Computed values

SbGaSe2Te (space group Cm, #8), uniaxial strain ∥ [001]: +3.6% by PBE+D3(BJ) → lattice constant b 3.905 Å, lattice constant c 7.163 Å, density 6.182 g/cm³, mean distance to the nearest neighbour 2.718 Å, mean transverse strain -1.337 %
PdSeS (space group Pca2_1, #29) by rev-vdW-DF2 (remark: doubtful) → lattice constant b 7.382 Å
MoS3, sheet by DFT (PBE) (remark: doubtful) → lattice constant b 6.864 Å
calcium metavanadate (CaV2O6) (space group C2/m, #12), uniaxial strain ∥ [001]: -0.5% by DFT (PBEsol) → lattice constant b 3.634 Å, lattice constant c 7.124 Å, density 3.025 g/cm³, mean distance to the nearest neighbour 1.774 Å, shortest distance from O to its first shell of neighbours 1.623 Å, longest distance from O to its first shell of neighbours 1.988 Å; vs expt.: CaV2O6 (C2/m): a = 10.049, b = 3.671, c = 7.033 Å (powder XRD, on the paper's own axes)
LiCH3O3 (space group Pna2_1, #33), P = 4 GPa by r2SCAN+D3(BJ) → lattice constant b 5.678 Å, lattice constant c 4.671 Å, density 1.805 g/cm³, mean distance to the nearest neighbour 1.191 Å, shortest distance from O to its first shell of neighbours 0.985 Å, longest distance from O to its first shell of neighbours 1.258 Å; vs expt.: LiCH3O3 (Pna21): a = 9.989, b = 6.504, c = 4.856 Å (X-ray diffraction, on the paper's own axes)
orthorhombic silicon(IV) selenide, -1.5% equibiaxial strain in (100) by r2SCAN+D3(BJ) (remark: doubtful) → lattice constant b 9.524 Å; vs expt.: SiSe2 (Ibam): a = 5.998, b = 9.669, c = 5.851 Å (diffraction, on the paper's own axes)
AuCsO (space group Cmcm, #63) by DFT (PBEsol) (remark: doubtful) → lattice constant b 10.57 Å
scandium sesquitelluride (Sc2Te3) (space group C2/c, #15) by DFT (PBEsol) → lattice constant b 7.283 Å, lattice constant c 7.473 Å, density 6.276 g/cm³, mean distance to the nearest neighbour 2.895 Å, β of the conventional cell 109.2 °, shortest distance from Sc to its first shell of neighbours 2.890 Å; vs expt.: Sc2Te3 (Sc2Te3 type, rhombohedral, R-3m): density = 5.26 g/cm³ (298 K)
Pb3SnTi2O9 (space group Cm), +1% uniaxial strain along [010] by DFT-LDA → lattice constant b 5.610 Å
WCTe (space group Cmc2_1, #36) by PBE+D3(BJ) (remark: doubtful) → lattice constant b 13.85 Å
γ-FeTiH2 (space group Cmmm, #65), initial space group P2/m by DFT (PBE) (remark: not the ground state; doubtful) → lattice constant b 7.006 Å
HfSi (space group Cmmm) by DFT (PBEsol) (remark: doubtful) → lattice constant b 4.595 Å